DFT results

According to PBE+D2, CdZrCSe (space group P3m1) (+2% uniaxial strain along [0001]) has a volume of 22 Å³ per atom.

According to DFT (PBEsol), trigonal AlVC2 (space group P3m1, #156) (under uniaxial strain of -1% in the [0001] direction) has a volume of 10 Å³ per atom.

Experimentally, unstrained Mg2As2O7 (C2/m) has a volume of 11.77 Å³/atom (diffraction). According to r2SCAN meta-GGA, thortveitite-type Mg2As2O7 (space group C2/m) (-2% uniaxial strain along [100]) has a volume of 12 Å³ per atom.

According to PBE+D3(BJ), rhombohedral WSTe (space group R3m, #160) has a volume of 21 Å³ per atom.

According to PET-MAD-S 1.6+D3(BJ) (machine-learned potential), monoclinic Hf3ZrS6Se2 (space group Pm, #6) has a volume of 23 Å³ per atom.

At the PET-OMat-S (machine-learned potential) level, Co2GeSi (space group P21/m) shows a volume of 13 Å³ per atom.

According to PET-MAD-S 1.6 (machine-learned potential), orthorhombic In3AlN2Sb2 (space group Cmm2, #35) has a volume of 22 Å³ per atom.

At the GFN1-xTB (tight binding) level, monoclinic NbW3S4Se4 (space group Pm, #6) (under uniaxial strain of +1.5% in the [010] direction) shows a volume of 18 Å³ per atom.

According to DFT (PBE), orthorhombic CaSrTi2O6 (space group Pmm2, #25) (under uniaxial strain of +2.25% in the [100] direction) has a volume of 12 Å³ per atom.

At the PBE+D3(BJ) level, rhombohedral W2S3Se (space group R3m, #160) shows a volume of 18 Å³ per atom.

In experiments on unstrained ZrAs (P63/mmc), the volume is 20.16 Å³/atom (diffraction). According to DFT (PBE), ZrAs (space group Fm-3m) (+1.5% biaxial strain in the (001) plane) has a volume of 21 Å³ per atom.

At the DFT (PBE) level, rhombohedral ZnSiS3 (space group R3c, #161) (under uniaxial strain of +2% in the [0001] direction) shows a volume of 18 Å³ per atom.